First-principles data

Task: estimate the HSE06 result for Sc5AlN6 (Cmmm).
Answer: computed smallest direct gap 1.244 eV, hole mass (harmonic mean over directions) 0.342 m_e, shear modulus (Hill average) 171.6 GPa, Young's modulus (Hill average) 408.6 GPa, Poisson's ratio (Hill average) 0.191 and longitudinal speed of sound in a polycrystal 10.25 km/s

Q: What does HSE06 give for BaAu2O4 (barium gold oxide) (I41/a) (uniaxial [001] strain of +2.4%)?
A: The computed smallest direct gap is 2.967 eV.

Task: estimate the r²SCAN result for AgCuIn2Se4 (silver copper indium selenide) (I-4) (remark: doubtful: the gap is so narrow that the bands may be crossed or inverted).
Answer: computed smallest direct gap 0.113 eV
When AgCuIn2Se4 (alloy, I-42d) is measured, the band gap is 1.14 eV (film, optical absorption).

Task: estimate the ωB97X result for Ge1 Ni2 O6 (C2/m) (at the lattice parameters of Pd2GeO6).
Answer: computed smallest direct gap 6.839 eV

Q: What does HSE06 give for Pb3SnTe4 (lead tin telluride) (P4/mmm)?
A: The computed smallest direct gap is 0.718 eV.

Q: What does HSE06+D3(BJ) give for ordered InSe0.75S0.25 (R3m) (uniaxial [11-20] strain of +1%)?
A: The computed smallest direct gap is 1.177 eV, the energy relative to the unstrained cell is 0.538 meV/atom and the uniaxial stress, positive in tension is 0.626 GPa.

Task: estimate the PBEsol result for ordered Cs0.5Rb0.5LiS (P4mm).
Answer: computed smallest direct gap 2.862 eV

Task: estimate the mTASK result for S1 Sr3 Te2 (P-3m1).
Answer: computed smallest direct gap 4.147 eV

Task: estimate the r2SCAN+D4 result for As1 B1 O3 Sr3 (P63/mmc).
Answer: computed smallest direct gap 2.699 eV

Q: What does HISS give for As6 Ga4 In3 Sb1 (Cm)?
A: The computed smallest direct gap is 0.768 eV and the hole mass (harmonic mean over directions) is 0.142 m_e.

Q: What does evGW0@r2SCAN give for two-layer pseudowollastonite (calcium metasilicate) ((001) in-plane biaxial strain of +1%)?
A: The computed smallest direct gap is 7.625 eV.

Q: What does optB88-vdW give for Cd1 Ga4 P4 Se1 (R3m) (uniaxial [0001] strain of +0.5%)?
A: The computed smallest direct gap is 1.047 eV.

Task: estimate the evGW@r2SCAN result for magnesium hexafluorogermanate (Fm-3m).
Answer: computed smallest direct gap 12.54 eV

Q: What does r²SCAN give for tetradymite Bi2Te2S (under +2.4% shear between [11-20] and [0001])?
A: The computed smallest direct gap is 0.579 eV.
As measured, unstrained Bi2Te2S (R-3m) has a band gap of 0.22 eV (polycrystal, from the Seebeck coefficient against temperature).

Task: estimate the r²SCAN result for BaSr2Ti3O9 (P4/mmm).
Answer: computed smallest direct gap 2.504 eV

Task: estimate the vdW-DF-cx result for F1 S1 Sc1 (P4/nmm) (at the lattice parameters of YSF).
Answer: computed smallest direct gap 0.933 eV